Calculated properties

r2SCAN meta-GGA gives gamma2-Mn5Al8 (R3m) a ρ_calc of 4.33 g/cm3, a signed distance to the hull of all other phases (positive above) of 107 meV/atom, an atomisation energy per atom of 3.63 eV/atom and an electronic DOS g(E_F) of 0.41 per eV per atom. G0W0 with the Bethe-Salpeter equation (from r2SCAN) predicts that CaSiTeO6 (P312) has a lowest direct excitonic transition energy from G₀W₀ and the Bethe–Salpeter equation of 5.73 eV and a computed exciton binding energy E_b accounted for in the optical band gap of 1.17 eV. r2SCAN meta-GGA gives Cd3TeSe2 (Fdd2) an ε_elec from r2SCAN of 6.93. r2SCAN+rVV10 predicts that orthorhombic gadolinium scandium oxide has a volume per atom of 12.4 Å³/atom. Measurements on it find a volume of 12.47 Å³/atom (diffraction). PBE0 gives Sr24Ca7PbO32 (R3m) a volume per atom of 16.5 Å³/atom. r2SCAN+rVV10 gives the (001) facet of LaRhGe (P4/nmm) a work function Φ of 2.42 eV. r2SCAN meta-GGA predicts that the (100) facet of Fe5Ga2Si (C2/m) has a work function Φ of 4.13 eV. r2SCAN meta-GGA predicts that Pd5AlTe (P4/mmm) has a volume per atom of 16.7 Å³/atom. r2SCAN+U predicts that Mn2Ge3O8 (P4332) has a modulus of elasticity in shear of 49 GPa and a tensile modulus of 132 GPa. the study of a defect (r2SCAN, against HSE06's band edges) predicts that the C interstitial (C_i) in orthorhombic diruthenium trisilicide has a defect formation energy E_f (E_F at midgap, most favorable chemical potentials) of 3.50 eV and an interstitial formation energy at mid-gap (elemental reference) of 3.38 eV. r2SCAN meta-GGA gives a neutral vacant Fe site (Va_Fe) in Fe3Pt2 (I4/mmm) (Fe-rich) a ΔE_f of 1.31 eV. HSE06 hybrid DFT gives CdZn2Te3 (Cc) a computed direct band gap of 2.01 eV and a computed band gap with SOC of 1.71 eV. r2SCAN meta-GGA gives Nb4GaB (Cmcm) a bulk modulus B of 193 GPa. r2SCAN meta-GGA predicts that NaSr2IrO6 (P21/c) has a formation energy of -1.95 eV/atom. r2SCAN+rVV10 predicts that the (001) facet of Sr2BeO3 (C2/c) has a VBM depth below vacuum of 3.23 eV. HSE06 hybrid DFT gives CsCu2NbTe4 (Pna21) a computed direct band gap of 1.73 eV.